First-principles data

Ag2CdZnF8 (P-1)
functional: r2SCAN meta-GGA
average volume per atom: 14.1 Å³ per atom

K3La3S8U (No. 166)
functional: r2SCAN+rVV10
average volume per atom: 30.1 Å³ per atom

Dy4Ge6Rh7 (No. 229)
functional: r2SCAN meta-GGA
average volume per atom: 17.1 Å³ per atom

As4Cu3K2O12 (No. 12)
functional: r2SCAN+U
average volume per atom: 14.0 Å³ per atom
observed: volume 13.99 Å³/atom (diffraction)

Ga6PdY2 (No. 225)
functional: r2SCAN meta-GGA
average volume per atom: 18.6 Å³ per atom

La3Al2VO9 (C2/m)
functional: r2SCAN+U
average volume per atom: 11.2 Å³ per atom

CaK2O12Pu3 (No. 2)
functional: r2SCAN+U
average volume per atom: 16.0 Å³ per atom

AtCl2Gd (No. 12)
functional: r2SCAN+rVV10
average volume per atom: 36.0 Å³ per atom

La12SnGe4S28 (P1)
functional: r2SCAN meta-GGA
average volume per atom: 24.4 Å³ per atom

CoRuZnSn (F-43m)
functional: r2SCAN meta-GGA
average volume per atom: 14.3 Å³ per atom

VSb2 (vanadium diantimonide) (No. 12)
functional: r2SCAN meta-GGA
average volume per atom: 21.0 Å³ per atom
observed: VSb2 (I4/mcm): volume 20.18 Å³/atom (293 K, diffraction)

smithite AgAsS2
functional: r2SCAN meta-GGA
average volume per atom: 21.5 Å³ per atom
observed: volume 20.81 Å³/atom (diffraction)

CaPt5Sb (R-3)
functional: r2SCAN meta-GGA
average volume per atom: 18.3 Å³ per atom

GdO6RuSr2 (No. 87)
functional: r2SCAN meta-GGA
average volume per atom: 13.9 Å³ per atom

Al6Ni5 (No. 71)
functional: r2SCAN meta-GGA
average volume per atom: 12.5 Å³ per atom

C12H17ClFNO (No. 4)
functional: r2SCAN+rVV10
average volume per atom: 8.7 Å³ per atom

Mg2Ni9P3 (No. 15)
functional: r2SCAN meta-GGA
average volume per atom: 11.4 Å³ per atom

LaNb2Ni9 (R-3m)
functional: r2SCAN meta-GGA
average volume per atom: 13.2 Å³ per atom

CeGeH2Ru (No. 63)
functional: r2SCAN meta-GGA
average volume per atom: 12.9 Å³ per atom

La3Y13 (No. 38)
functional: r2SCAN meta-GGA
average volume per atom: 34.6 Å³ per atom

Sr2PdSn2 (C2/m)
functional: r2SCAN meta-GGA
average volume per atom: 29.0 Å³ per atom

As2HgK2Rb2 (No. 166)
functional: r2SCAN+rVV10
average volume per atom: 39.3 Å³ per atom

GaLuNi (No. 62)
functional: r2SCAN meta-GGA
average volume per atom: 16.8 Å³ per atom

Hf2Mn3Mo (No. 166)
functional: r2SCAN meta-GGA
average volume per atom: 15.6 Å³ per atom